Calculated properties

Q: What does PBE+D3(BJ) give for Hf3VS8 (space group P2/m) (+2% uniaxial strain along [010])?
A: The longest distance from V to its first shell of neighbours is 2.431 Å and the mean transverse strain is -0.416 %.

Q: What does PBE+D3 give for gamma-TeO2 (+2% (100) biaxial strain)?
A: The calculated band gap is 2.82 eV.
Measurements on unstrained TeO2 (P41212) find a band gap of 3.58 eV (powder, 295 K, diffuse reflectance).